ErSi2 (I41/amd): theory against experiment

Lattice constant a. In the lab it is 3.937 Å. Calculations give 3.959 Å with DFT-PBEsol.

Lattice constant c. In the lab it is 13.616 Å. Calculations give 13.85 Å with DFT-PBEsol.